First-principles data

GeSi5 (#119) (ε_[001] = -1.6%, uniaxial) was studied in DFT-r2SCAN, where its volume equals 20 Å³ per atom.
Within DFT-HSE06, Ni2Cu2Al (#139) (-2% (001) biaxial strain) (remark: doubtful: it relaxed to a cell whose proportions differ from the given one's by over 8%) is found to have a volume of 11 Å³ per atom.
Ag3TeF (R3) was studied in SevenNet-0 (machine-learned potential), where its volume equals 22 Å³ per atom.
chalcopyrite magnesium silicon arsenide was studied in PET-OMAD-S (machine-learned potential), where its volume equals 23 Å³ per atom.
Within PET-OMat-S (machine-learned potential), HfZrN (#156) is found to have a volume of 16 Å³ per atom.
KAg2CuO2 (#139) was studied in DFT-r2SCAN, where its volume equals 17 Å³ per atom.
BaAg2SiSe4 (#121) was studied in DFT-PBEsol, where its volume equals 25 Å³ per atom.
Within DFT-PBEsol, MgScCu2 (#194) is found to have a volume of 16 Å³ per atom.
Within r2SCAN+SOC, Ca4BiTeSBr (#119) is found to have a volume of 30 Å³ per atom.
Within DFT-r2SCAN, Ca2IrNiO6 (I4/m) (remark: doubtful: the cell isn't fully relaxed) is found to have a volume of 11 Å³ per atom.
Within PBEsol+SOC, In2Al2P3As (#160) is found to have a volume of 23 Å³ per atom.
LaCo2Ge2 (#139) was studied in DFT-HSE06, where its volume equals 17 Å³ per atom.
Within AM05, Zr4Ta3TiGe4 (#121) is found to have a volume of 18 Å³ per atom.
Experiment gives BaPtGe3 (I4mm) a volume of 21.31 Å³/atom (293 K, diffraction). Within LAK, BaPtGe3 (#107) is found to have a volume of 23 Å³ per atom.
Within DFT-r2SCAN, CaNi2Ge2 (I4/mmm) is found to have a volume of 16 Å³ per atom.
In the lab, unstrained BP (F-43m) shows a volume of 11.77 Å³/atom (diffraction). Within DFT (LDA), wurtzite boron phosphide (#186) (ε_[0001] = -1.6%, uniaxial) is found to have a volume of 11 Å³ per atom.
Within SOGGA, BaZn2AgSi (#107) is found to have a volume of 21 Å³ per atom.
In the lab, Li2O (Fm-3m) shows a volume of 8.18 Å³/atom (diffraction). Li2O (P42/mnm) (started as Pnnm) was studied in PET-OMat-S (machine-learned potential), where its volume equals 10 Å³ per atom.
Zr4BN3 (#221) was studied in TM, where its volume equals 13 Å³ per atom.
In3BN2P2 (#156) was studied in MACE-MPA-0 (machine-learned potential), where its volume equals 18 Å³ per atom.
Ga2Al2N3P (#35) (+0.5% (001) biaxial strain) was studied in DFT-PBEsol, where its volume equals 13 Å³ per atom.
Within DFT-PBEsol, AlB7P8 (#156) is found to have a volume of 13 Å³ per atom.
Within HISS, B2NP (#160) (-0.75% (0001) biaxial strain) is found to have a volume of 8 Å³ per atom.
Within DFT-HSE06, TaWGeSi3 (#99) is found to have a volume of 14 Å³ per atom.